crystal, symmetry, case, functional, remark, result, experiment
AgGeAsSe, #160, -, r2SCAN+rVV10, -, incompressibility 61 GPa, -
Sr16V12O39, P1, -, r2SCAN meta-GGA, -, V/N 12.4 Å³/atom, -
Ti2ZrN3, #71, "(103) facet, slab: large", RPBE, -, RPBE adsorption energy of O -0.778 eV, -
C6N4, #14, -, HSE06 hybrid DFT, -, calculated smallest valence-to-conduction band separation at the same k-point 3.05 eV, -
InNi3, #194, -, r2SCAN meta-GGA, -, ΔH_f -0.06 eV per atom, formation enthalpy -47.1 kJ/mol (at 298 K)
Ni2SiO4, Fd-3m, -, r2SCAN meta-GGA, -, magnetic moment 0.00 μB per atom, -
Ba4PdSn11O16, Pm, -, r2SCAN meta-GGA, -, calculated density 5.94 g/cc; E_compound − E_competing phases 184 meV atom⁻¹; atomization energy per atom 4.66 eV per atom, -
GaInZn2O5, #194, (11-20) facet, the study of adsorption in HSE06+D4 (starting from r2SCAN's structures), -, adsorption energy ΔE_H calculated with HSE06+D4 -0.449 eV, -
monoclinic VLaO4, -, -, "an optimally tuned hybrid (PBE-based, with a spin-orbit correction)", -, calculated E_g^dir − E_g (optimally tuned hybrid) 0.10 eV, -
NdRbTe4, #125, (001) facet, r2SCAN+rVV10, 4f levels left out, electron affinity (semilocal DFT) 1.09 eV; ionization potential (semilocal DFT) 1.53 eV, -
Be4LiP3, #166, -, G0W0 from r2SCAN, -, calculated lowest direct G₀W₀ quasiparticle gap including SOC 3.00 eV; calculated energy difference between the lowest direct and fundamental quasiparticle gaps (G₀W₀ including spin–orbit coupling) 1.25 eV, -
Fe2MgY6, #71, (110) facet, r2SCAN meta-GGA, -, work function Φ 3.26 eV, -
Mn3Ca2O8, #12, -, HSE06 hybrid DFT, -, calculated smallest valence-to-conduction band separation at the same k-point 3.57 eV, -
MgCaS2, #166, -, "the study of doping limits (r2SCAN+rVV10, against HSE06's band edges)", -, "n-type doping limit (E_CBM − E_F) 0.16 eV; lowest Fermi level attainable by p-type doping, referenced to the VBM -0.26 eV; max(n-type doping limit below CBM, p-type doping limit above VBM) 0.16 eV", -
Sr2Sn(OH)8, P21/c, -, HSE06 hybrid DFT, -, V/N 9.9 Å³/atom, volume 9.86 Å³/atom (diffraction)
Zr3C2N, #164, As in an interstitial position (As_i), r2SCAN meta-GGA, -, interstitial arsenic binding energy -8.88 eV; V(host + one As atom) − V(host) 21.8 Å3; ΔM_tot of the cell on adding one As atom 0.00 μ_B, -
PtLa2O4, #64, -, HSE06 hybrid DFT, -, calculated band gap E_g 1.95 eV, -
TaPd12In3, Cmmm, (241) surface, r2SCAN meta-GGA, -, surface energy per unit area 1.47 J m-2, -
Cr5Te4Se4, C2/m, -, r2SCAN meta-GGA, -, shear modulus of elasticity 26 GPa; elastic modulus 66 GPa, -
YPdSn, P-62m, (30-32) surface, r2SCAN meta-GGA, -, work function Φ 3.75 eV, -
Ta4Sr5O15, #164, (0001) facet, the study of adsorption in HSE06 (starting from r2SCAN's structures), -, energy of adsorption of OH from the Heyd–Scuseria–Ernzerhof (HSE06) functional 2.17 eV, -
O3-NaScO2, R-3m, (10-17) surface, r2SCAN+rVV10, -, surface energy per unit area 1.18 J m-2, -
Ag2ZnSnS4, I-4, -, r2SCAN meta-GGA, -, ΔH_f -0.50 eV per atom, -
Mg3SeS2, #164, -, r2SCAN+rVV10, no self-trapped carrier was found, hole self-trapping energy 0.00 eV, -
Lu5In3, P63/mcm, -, r2SCAN+rVV10, -, calculated density 9.58 g/cc; E_compound − E_competing phases 10 meV atom⁻¹; atomization energy per atom 4.31 eV per atom; total DOS at the Fermi energy 1.02 per eV per atom, -
InY2, #194, (11-20) facet, DFT (PBEsol), -, work function Φ 3.47 eV, -
FeGe53, #216, -, r2SCAN meta-GGA, -, incompressibility 70 GPa, -
SnAu2F8, #12, -, r2SCAN meta-GGA, -, ΔH_f -1.72 eV per atom, -
CdMg2TeSe2, #36, -, HSE06 hybrid DFT, -, calculated band gap E_g 2.76 eV, -
yttrium gallium garnet (Ga5Y3O12), -, -, r2SCAN meta-GGA, -, incompressibility 176 GPa, "bulk modulus 175 GPa (garnet, single crystal, from measured elastic constants, Brillouin scattering)"
Ni4Zr3Si4, #71, -, r2SCAN meta-GGA, -, magnetic moment 0.00 μB per atom, -
CoPrB, #129, -, r2SCAN+rVV10, -, V/N 17.2 Å³/atom, -